First-principles data

| Crystal | Space group | System | experiment | Theory | Remark | Result |
|---|---|---|---|---|---|---|
| layered perovskite neodymium dititanate | - | - | static permittivity 36 (ceramic, at 9.1 GHz) | PBE+D3 | - | static dielectric constant κ 38.7 |
| otavite (CdCO3) | R-3c | - | - | r2SCAN meta-GGA | - | effective isotropic Young modulus Y 96.7 GPa; Poisson coefficient ν in the isotropic approximation 0.346; second-order elastic constant C11 192 GPa; second-order elastic constant C12 98.9 GPa; second-order elastic constant C13 79.2 GPa; second-order elastic constant C33 105 GPa |
| cadmium tin diphosphide chalcopyrite | - | - | a = 5.9 Å | DFT (PBE) | - | lattice constant a 5.977 angstrom; unit cell dimension c 11.722 angstrom |
| ZnTe | F-43m | - | zone-centre TO phonon 177 cm⁻¹ (sphalerite) | r2SCANh | - | TO phonon frequency at Γ 177 cm⁻¹ |
| calcium zinc nitride CaZn2N2 | No. 164 | - | - | r2SCAN-L | - | formation energy -0.50 eV/atom |
| monoclinic Sr2CaWO6 | - | - | band gap 3.51 eV (double perovskite, powder, optical gap quoted from earlier work) | B3LYP | - | computed smallest direct gap 4.99 eV |
| PbAlO(BO3) | Pnma | - | - | vdW-DF2 | - | computed smallest direct gap 3.02 eV |
| In4(P2S6)3 | No. 14 | - | volume 22.39 Å³/atom (diffraction) | r2SCAN+rVV10 | - | atomic volume 22.5 Å3/atom |
| TlInP2Se6 | No. 2 | at the r2SCAN+rVV10 geometry | - | r2SCAN+rVV10 with independent particles and HSE06's gap, where absorption reaches 1 per μm | by direct transitions alone, 0.27 eV above the indirect gap | computed optical bandgap (E_g^opt) 2.45 eV |
| B2 NiAl | Pm-3m | - | volume 11.96 Å³/atom (diffraction) | PBE+D3 | - | atomic volume 11.7 Å3/atom |
| blue gold (AuIn2) | - | - | volume 22.91 Å³/atom (diffraction) | r2SCAN+rVV10 | - | atomic volume 23.2 Å3/atom |
| inverse spinel magnesium thioindate | No. 74 | - | - | optB86b-vdW | - | bulk modulus K 70 GPa |
| brownmillerite-type dicalcium ferrite | - | - | - | BLYP | - | polycrystalline shear modulus G 48.0 GPa; effective isotropic Young modulus Y 126 GPa; Poisson coefficient ν in the isotropic approximation 0.314; second-order elastic constant C11 179 GPa; second-order elastic constant C12 84.7 GPa; second-order elastic constant C13 76.9 GPa |
| RuIn3 intermetallic | No. 136 | - | Debye temperature 258 K (single crystal, calorimetric, specific heat) | r2SCAN+D4 | - | longitudinal wave velocity v_l 4.53 km/s; transverse sound velocity v_t 2.57 km/s; Debye temperature 300 K |
| Na2SiO3 (disodium metasilicate) | No. 36 | - | volume 12.58 Å³/atom (diffraction) | PET-MAD (a learned potential that was trained on r2SCAN), at its own relaxed structure and not DFT's | - | atomic volume 12.7 Å3/atom |
| CuFeSe2 (copper iron diselenide) | No. 111 | - | - | PBE+U | - | spin moment per Fe atom 3.35 μ_B |